Computed values

With DFT-r2SCAN, we obtain for a thin (111)-oriented layer of Fe (iron) (about 7 Å thick, with Ru for the outermost Fe) a magnetic moment of 2.44 μB/atom. Calculations on intermetallic CoCu [P2/m] with DFT-r2SCAN yield a magnetic moment of 0.89 μB/atom. With PW91, we obtain for intermetallic NiAg3Cu4 [Cm] a magnetic moment of 0.00 μB/atom. Calculations on a (001) film of Co (about 12 Å thick, with Ni for the outermost Co) with DFT-PBE yield a magnetic moment of 1.41 μB/atom. Calculations on Nb3Co5Ni3 [Cm] with DFT-PBE yield a magnetic moment of 0.24 μB/atom. As measured, Fe3Si (Fm-3m) has a net moment of 1.2 μB/atom (roughly). Calculations on Fe3Si [Fm-3m] with WC yield a magnetic moment of 1.25 μB/atom. With DFT-PBEsol, we obtain for a thin (110)-oriented layer of intermetallic CoFe (about 10 Å thick, with Al for the outermost Fe) a magnetic moment of 1.43 μB/atom. Calculations on the (111) L12 MnNi3 surface (4.0 Å film) with DFT-PBEsol yield a magnetic moment of 1.39 μB/atom. With DFT (LDA), we obtain for NiAs-type iron telluride a magnetic moment of 1.01 μB/atom. Calculations on intermetallic LaCo4Zn [P-6m2] with optB88-vdW yield a magnetic moment of 0.70 μB/atom. With r2SCAN+rVV10, we obtain for ZrCoH3 (zirconium cobalt hydride) [Cmcm] a magnetic moment of 0.28 μB/atom. With DFT-PBE, we obtain for a (100) slab of ruthenium platinum oxide (RuPtO4) [Cmmm] (9.7 Å film) a magnetic moment of 0.05 μB/atom. With vdW-DF-cx, we obtain for the (110) intermetallic Co3Ni surface [P4/mmm] (6.9 Å film) a magnetic moment of 1.46 μB/atom. With DFT-PBEsol, we obtain for the (10-10) surface of RhCo [P63/mmc] (9.1 Å film) a magnetic moment of 1.17 μB/atom. Calculations on the (110) Heusler Co2FeGe surface [Fm-3m] (4.0 Å film) with DFT-PBEsol yield a magnetic moment of 1.29 μB/atom. Calculations on the (110) intermetallic MnFeCoNi surface [Pmm2] (4.0 Å film) with DFT (LDA) yield a magnetic moment of 2.22 μB/atom. With DFT (LDA), we obtain for a (110) slab of MnAl (manganese aluminum) [P4/mmm] (11.6 Å film) a magnetic moment of 1.31 μB/atom. Calculations on cesium vanadium fluoride (CsVF4) [P-62m] with DFT (LDA) yield a magnetic moment of 0.33 μB/atom. Calculations on the (001) beta-manganese monoboride surface (8.2 Å film) with revPBE yield a magnetic moment of 0.79 μB/atom. Calculations on a (001) film of Co2Pd (about 12 Å thick ({110} on the underlying cubic axes), with Mn for the outermost Co) with DFT-PBEsol yield a magnetic moment of 1.78 μB/atom. In the lab, Mn3AlC (Pm-3m) shows a saturation moment per atom of 0.75 μB (cubic perovskite). With revTPSS, we obtain for Mn3AlC [Pm-3m] a magnetic moment of 1.57 μB/atom. In the lab, FePt (P4/mmm) shows a net moment of 1.7 μB/atom. Calculations on L10 FePt [P4/mmm] with DFT-PBEsol yield a magnetic moment of 1.60 μB/atom. Calculations on intermetallic MnFeNi2 [I-4m2] with DFT-PBEsol yield a magnetic moment of 1.86 μB/atom. When Fe3C (cementite, Pnma) is measured, the saturation moment per atom is 1.2 μB (291 K, average per Fe atom at 18 C). Calculations on Fe3C (iron carbide) [R-3c] with DFT-r2SCAN yield a magnetic moment of 1.67 μB/atom.